vacancy-ordered double perovskite Cs2TiBr6: calculated and measured properties

Formation energy
- calculated, HSE06 hybrid DFT: -1.736 eV/atom
- calculated, r2SCAN meta-GGA: -1.759 eV/atom
- calculated, rev-vdW-DF2: -1.586 eV/atom
- calculated, TM: -1.79 eV/atom
- calculated, DFT (PBE): -1.544 eV/atom
- calculated, DFT (PBEsol): -1.69 eV/atom
- calculated, PET-OMat-S+D3(BJ) (machine-learned potential): -1.812 eV/atom
- calculated, HSEsol: -1.698 eV/atom
- calculated, r2SCAN+rVV10: -1.766 eV/atom
- lab: -1553 kJ/mol, or -1.788 eV/atom (formation enthalpy)

Lattice constant a
- calculated, r2SCAN meta-GGA: 10.82 Å
- calculated, HSE06 hybrid DFT: 10.96 Å
- lab: 10.691 Å (powder XRD)
- lab: 10.68 Å
- lab: 10.57 Å (K2PtCl6 type, X-ray powder diffraction)

Band gap
- calculated, TM: 1.65 eV
- calculated, evGW0: 4.48 eV
- calculated, HSEsol: 2.75 eV
- calculated, r2SCANh: 2.61 eV
- calculated, MS-PBEl: 2.06 eV
- calculated, DFT (PBEsol): 1.51 eV
- calculated, rev-vdW-DF2: 1.47 eV
- calculated, GW (G0W0@r2SCAN): 3.67 eV
- calculated, optB88-vdW: 1.48 eV
- calculated, HSE06 hybrid DFT: 2.71 eV
- calculated, r2SCAN meta-GGA: 1.85 eV
- calculated, SCAN: 1.84 eV
- calculated, DFT-LDA: 1.44 eV
- calculated, DFT (PBE): 1.61 eV
- lab: 1.8 eV (quasi-direct)
- lab: 1.78 eV (indirect)
- lab: 1.82 eV
- lab: 1.88 eV (optical gap, powder, indirect optical onset)